Calculated properties

We ran PBEsol on CsErZnSe3 (Cmcm) and found that its volume is 28.8 Å³/atom. Experiment gives it a volume of 29.45 Å³/atom (153 K, diffraction).
We ran MS2 on zircon-type LuPO4 (I4_1/amd) and found that its volume is 11.5 Å³/atom. Experiment gives it a volume of 11.44 Å³/atom (298 K, diffraction).
We ran optB86b-vdW on rhombohedral Sm and found that its volume is 32.4 Å³/atom. When Sm (R-3m) is measured, the volume is 33.12 Å³/atom (diffraction).
We ran r2SCAN0 on RbC8 (Fddd) and found that its volume is 13.2 Å³/atom.
When AlB2-type ScB2 (P6/mmm) is calculated with rev-vdW-DF2, the volume is 9.9 Å³/atom. Experiment gives ScB2 (P6/mmm) a volume of 10.08 Å³/atom (diffraction).
We ran revPBE+D3 on K2AgVS4 (Fddd) and found that its volume is 24.6 Å³/atom. When K2AgVS4 (Fddd) is measured, the volume is 26.18 Å³/atom (diffraction).
When Sr(N3)2 (Fddd) is calculated with RPBE, the volume is 16.7 Å³/atom.
We ran PET-MAD (a learned potential that was trained on r2SCAN), at its own relaxed structure and not DFT's on Nb5Si3 (I4/mcm) and found that its volume is 16.1 Å³/atom. When it is measured, the volume is 15.91 Å³/atom (diffraction).